Calculated properties

When 2H-AgFeO2 [P63/mmc] is calculated with r2SCAN+U, the V/N is 12.5 Å³ per atom. In the lab, AgFeO2 (R-3m) shows a volume of 12.39 Å³/atom (diffraction).
We ran r²SCAN on CaMn2P2 [P-3m1] (remark: without LO-TO splitting) and found that its ω_max(Γ) is 303 cm-1.
When monoclinic magnesium metaborate (MgB2O4) [C2/c, No. 15] (T = 300 K) is calculated with r²SCAN, the median free path of the heat carriers is 34 nm, the median vg of heat-carrying phonons is 5.5 km/s and the median relaxation time τ of the heat carriers is 5.4 ps.
We ran r²SCAN on rhombohedral YZnAsO [R-3m, No. 166] (T = 300 K) and found that its lattice thermal conductivity along the a axis within a single 100 nm grain is 4.0 W/mK, its phonon thermal conductivity in the b direction inside one 100 nm grain is 4.0 W/mK and its c-axis κph within one 100 nm crystallite is 2.2 W/mK.
When monoclinic Y4TiO4Se4 [C2/m, No. 12] is calculated with HSE06 + SOC, the thermoelectric power of the undoped crystal at 600 K is -115 μV K⁻¹ and the thermoelectric power of the undoped crystal at 900 K is -185 μV K⁻¹.
When LaTiTaO6 [Pna21] is calculated with r²SCAN, the wavenumber of the most intense infrared band is 178 cm-1, the infrared intensity IIR of the strongest IR-active phonon is 2132 km/mol, the total intensity of the IR-active modes is 15309 km/mol and the wavenumber of the highest-lying longitudinal polar phonon is 853 cm-1.
When Ca2AlF8 [C2/m] is calculated with r²SCAN (remark: may be too low, without LO-TO splitting), the maximum phonon frequency is 671 cm-1.
We ran r²SCAN on orthorhombic Ge3O4 [Pbam, No. 55] (T = 300 K) and found that its a-axis lattice thermal conductivity is 7.1 W/mK, its κL along b is 4.3 W/mK and its lattice thermal conductivity κl in the c direction is 21 W/mK.
We ran r2SCAN+U on monoclinic CeB4O6(OH)2Cl [Cc, No. 9] and found that its pressure derivative of the highest mode frequency is 0.2 cm-1/GPa, its Grüneisen parameter of the highest-frequency mode is 0.01, its minimum mode Grüneisen parameter for frequencies at or above 50 cm-1 is -0.13 and its bulk modulus B is 79 GPa.
When holes in SrNb2O6 [Pbam] is calculated with r2SCAN + SOC, the Seebeck coefficient (1e+18 cm⁻³ doping, 600 K) is 771 μV K⁻¹, the Seebeck coefficient (1e+19 cm⁻³ doping, 600 K) is 572 μV K⁻¹, the Seebeck coefficient (1e+20 cm⁻³ doping, 600 K) is 375 μV K⁻¹ and the Seebeck coefficient (1e+21 cm⁻³ doping, 600 K) is 186 μV K⁻¹.
When MgHg2Se3 [Imm2] is calculated with r2SCAN+rVV10, the minimum magnesium–selenium bond distance d_min is 2.56 Å and the minimum mercury–selenium bond distance d_min is 2.66 Å.
When hexagonal AgCuAl2O4 [P-6m2, No. 187] is calculated with r²SCAN, the maximum e33 over all directions is 0.02 C/m², the max. longitudinal piezo coefficient d is 0.1 pC/N, the maximum shear piezoelectric response d_shear is 0.1 pC/N, the magnitude of the hydrostatic piezoelectric strain constant is 0.0 pC/N, the effective g33 along the optimum direction is 0.7 mV m/N and the max. coupling kt² is 0.0 %.
We ran r²SCAN on MgIn2SnO6 [R3] and found that its maximum phonon frequency is 659 cm-1, its maximum ωLO(Γ) is 659 cm-1, its average phonon frequency ⟨ω⟩ is 353 cm-1, its Debye temperature from the mean lattice vibrational frequency is 678 K, its largest phonon DOS gap is 24 cm-1 and its phonon zero-point energy EZP is 65.7 meV per atom.
When monoclinic Cu2MgF8 [P2_1/c, No. 14] is calculated with r²SCAN, the low-frequency dielectric constant is 5.1.
When cubic Ge3As4 [P-43m, No. 215] is calculated with r²SCAN, the directionally averaged high-frequency permittivity is 16.73.
We ran r²SCAN on orthorhombic strontium scandate (SrSc2O4) [Cmcm, No. 63] and found that its maximum phonon frequency is 703 cm-1, its maximum ωLO(Γ) is 703 cm-1, its average phonon frequency ⟨ω⟩ is 331 cm-1, its Debye temperature from the mean lattice vibrational frequency is 636 K, its largest phonon DOS gap is 0 cm-1 and its phonon zero-point energy EZP is 61.6 meV per atom.